## tetragonal GeO2, -1.5% biaxial strain in the (001) plane
PBEsol results
shear modulus (Hill average): 136.2 GPa
Young's modulus (Hill average): 347.5 GPa
elastic constant C11: 328.2 GPa
elastic constant C12: 215.2 GPa
elastic constant C13: 185.8 GPa
experiment: unstrained GeO2 (P42/mnm): C11 = 337.2 GPa (single crystal, ultrasonics), C12 = 188.2 GPa (single crystal, ultrasonics), C13 = 187.4 GPa (single crystal, ultrasonics); unstrained GeO2 (tetragonal, P42/mnm): shear modulus = 150 GPa (isotropic average), Young's modulus = 378 GPa (isotropic average)

## CsAu [#221], -3.6% uniaxial strain along [001], other dimensions held
HSE06@PBE results
computed band gap: 0.92 eV
experiment: unstrained CsAu (Pm-3m): optical gap = 2.5 eV (strong excitonic absorption threshold, weaker absorption at lower energies, optical absorption)

## MoZr2C2N [#156]
LDA results
formation energy: -0.93 eV/atom

## Ti2Pt2GeSi [P-4m2], +2.25% shear strain between [001] and [110]
r2SCAN0 results
computed band gap: 2.46 eV

## rock-salt CaSe, at 1.5 GPa
WC+SOC results
hole mass (harmonic mean over directions): 0.359 m_e

## TiAgGa2 [#187]
LDA results
density of states within about 0.2 eV of the Fermi level: 0.525 states/eV per atom
mean Fermi velocity: 3.762 10⁵ m/s

## Au5Sn [R32], +1.6% uniaxial strain along [0001]
MACE-MPA-0 (machine-learned potential) results
volume: 19.1 Å³/atom
experiment: unstrained Au5Sn (R32): volume = 17.88 Å³/atom (diffraction)

## yuanjiangite (AuSn)
PBE results
density of states within about 0.2 eV of the Fermi level: 0.326 states/eV per atom
mean Fermi velocity: 11.52 10⁵ m/s

## Ba2N [#166]
r2SCAN results
resistivity times mean free path, ρλ (in the basal plane): 26.77 10⁻¹⁶ Ω m²
resistivity times mean free path, ρλ (along c): 192.6 10⁻¹⁶ Ω m²

## SrGa2 [#191]
PBEsol results
density of states within about 0.2 eV of the Fermi level: 0.452 states/eV per atom
mean Fermi velocity: 5.297 10⁵ m/s
shear modulus (Hill average): 34.33 GPa
Young's modulus (Hill average): 82.77 GPa
elastic constant C11: 113.7 GPa
elastic constant C12: 27.82 GPa

## NbMo3 [#123]
PBEsol results
bulk modulus: 257 GPa

## HfTiSi [#160]
r2SCAN+D3(BJ) results
formation energy: -0.23 eV/atom

## Lu [P63/mmc]
PBEsol results
remark: without LO-TO splitting
highest zone-center phonon frequency: 127 cm-1

## face-centered cubic Ir
PBEsol results
highest zone-centre vibration of the computed cell: 192.2 cm⁻¹
Poisson's ratio (Hill average): 0.241
longitudinal speed of sound in a polycrystal: 5.600 km/s
transverse speed of sound in a polycrystal: 3.272 km/s
elastic Debye temperature: 447.7 K
experiment: Poisson's ratio = 0.262 (A1 (fcc)), longitudinal speed of sound = 5.444 km/s (298 K, quasi-isotropic), transverse speed of sound = 3.29 km/s (polycrystal), Debye temperature = 430 K (fcc)

## HfSiC2 [#156], +1.6% biaxial strain in the (0001) plane, other dimensions held
PBEsol results
mean distance to the nearest neighbour: 1.962 Å
shortest distance from C to its first shell of neighbours: 1.858 Å
longest distance from C to its first shell of neighbours: 2.249 Å

## VNbCB [#160], on the lattice of VNbCN
PBEsol results
density of states within about 0.2 eV of the Fermi level: 0.435 states/eV per atom
mean Fermi velocity: 3.928 10⁵ m/s
Drude plasma energy (mean over directions): 4.451 eV
Drude plasma energy (in the basal plane): 4.397 eV
Drude plasma energy (along c): 4.557 eV
resistivity times mean free path, ρλ (mean over directions): 10.61 10⁻¹⁶ Ω m²

## PtCu2Al [#164]
r2SCAN results
resistivity times mean free path, ρλ (mean over directions): 9.059 10⁻¹⁶ Ω m²
resistivity times mean free path, ρλ (in the basal plane): 7.180 10⁻¹⁶ Ω m²
resistivity times mean free path, ρλ (along c): 19.01 10⁻¹⁶ Ω m²
Poisson's ratio (Hill average): 0.323
longitudinal speed of sound in a polycrystal: 4.915 km/s
transverse speed of sound in a polycrystal: 2.513 km/s

## PbS [#194]
vdW-DF-cx results
mean electron effective mass: 0.28 m_e
experiment: PbS (Fm-3m): electron mass = 0.16 m_e (300 K, n-type, 1-17e17 cm-3, apparent Faraday mass assuming spherical energy surfaces, Faraday rotation)

## B3 ZnO, at 15 GPa
PBEsol results
hole mass (harmonic mean over directions): 0.401 m_e
shear modulus (Hill average): 24.13 GPa
Young's modulus (Hill average): 69.72 GPa
elastic constant C11: 223.3 GPa
elastic constant C12: 205.0 GPa
experiment: ZnO (wurtzite, P63mc) at ambient pressure: hole mass = 0.59 m_e (single value), Young's modulus = 124 GPa (Voigt average from measured single-crystal stiffnesses); ZnO (zincite, P63mc) at ambient pressure: shear modulus = 44.2 GPa (polycrystal, 298 K, 99% dense, ultrasonic interferometry)

## rock-salt YSe [#225]
PBEsol results
phonon-limited resistivity at 300 K: 29.9 μΩ cm

## delafossite ScCuO2 [R-3m], +1% biaxial strain in the (10-10) plane
PBEsol results
strain normal to the (10-10) plane: -0.820 %

## Mo2CoNi [Pmmm]
SevenNet-0 (machine-learned potential) results
remark: without LO-TO splitting
highest zone-center phonon frequency: 219 cm-1

## AgCuAl [F-43m]
r2SCAN results
remark: without LO-TO splitting
highest zone-center phonon frequency: 239 cm-1

## Ti3SiCN3 [#99]
r2SCAN+SOC results
density of states within about 0.2 eV of the Fermi level: 0.286 states/eV per atom

## TiC2 [#191]
PBEsol results
volume: 7.7 Å³/atom

## hexagonal InN, +1.2% uniaxial strain along [11-20]
PET-MAD-S 1.6 (machine-learned potential) results
energy relative to the unstrained cell: 0.997 meV/atom
uniaxial stress, positive in tension: 1.758 GPa

## CaMg2Sb2 [#164]
WC results
mean electron effective mass: 0.30 m_e

## Ge2Si [#225]
r2SCAN results
formation energy: 0.56 eV/atom

## AgPt [P4/mmm]
LAK results
remark: doubtful: the cell and its end members may not have kept one structure
energy of mixing from Pt and Ag in the Fm-3m structure: -20.95 meV/atom

## ordered Sc0.5In0.5N [#123], at 6 GPa
PBEsol results
lattice constant a: 3.190 Å
lattice constant c: 4.559 Å
density: 6.721 g/cm³
mean distance to the nearest neighbour: 2.256 Å
shortest distance from N to its first shell of neighbours: 2.256 Å
longest distance from N to its first shell of neighbours: 2.279 Å

## body-centered cubic Rb
r2SCAN results
density of states within about 0.2 eV of the Fermi level: 0.830 states/eV per atom
mean Fermi velocity: 8.112 10⁵ m/s
shear modulus (Hill average): 0.91 GPa
Young's modulus (Hill average): 2.44 GPa
elastic constant C11: 3.04 GPa
elastic constant C12: 2.49 GPa
experiment: shear modulus = 0.91 GPa (bcc, 298 K), Young's modulus = 2.35 GPa (bcc, 298 K), C11 = 2.96 GPa (cubic, single crystal, 170 K), C12 = 2.44 GPa (bcc)

## Li8SO3 [#221]
LDA results
volume: 9.4 Å³/atom